## ordered ZrAsTe$_{0.5}$Se$_{0.5}$ [Imm2, #44]
DFT (LDA) results
electronic DOS in a window of about ±0.4 eV centered on the Fermi energy: 0.173 states/eV per atom

## BaAuIn3 [I4mm], -1% biaxial strain in the (110) plane
DFT-HSE06 results
remark: without LO-TO splitting
highest phonon wavenumber at q = 0 (without LO–TO splitting): 151 cm-1

## Ti$_{2}$Rh [I4/mmm, #139], -1% [001] uniaxial strain
DFT-PBEsol results
electronic DOS in a window of about ±0.2 eV centered on the Fermi energy: 0.489 states/eV per atom
average band velocity magnitude at E$_{F}$: 3.993 10⁵ m/s
strain energy E$_{s}$: 0.887 meV per atom
σ (uniaxial, tension positive): -1.860 GPa

## In$_{2}$Te [Cmcm, #63], -2% isotropic strain within the (100) plane
DFT-PBEsol results
remark: without LO-TO splitting
highest phonon wavenumber at q = 0 (without LO–TO splitting): 122 cm-1

## BiO$_{2}$ [C2/c, #15], +3% [001] uniaxial strain
TM results
volume: 14 Å³/atom
lab value: unstrained BiO2 (C2/c): volume = 13.98 Å³/atom (diffraction)

## Ta2WN3 [P-62c]
OFR2 results
volume: 11 Å³/atom

## layered antiperovskite Li$_{7}$O$_{2}$Br$_{3}$ [I4/mmm, #139]
DFT-PBEsol results
unit-cell parameter a: 3.914 angstrom
c lattice constant: 21.39 angstrom
D$_{calc}$: 3.247 g/cm3
mean nearest-neighbor separation: 2.140 angstrom
lab value: a = 4.035, c = 21.61 Å (diffraction)

## IF$_{3}$ [Cmc2$_{1}$, #36], at a pressure of 4 GPa
PET-MAD-S 1.6+D3(BJ) (machine-learned potential) results
remark: doubtful: this method may have relaxed the cell to another structure than the given one
volume: 15 Å³/atom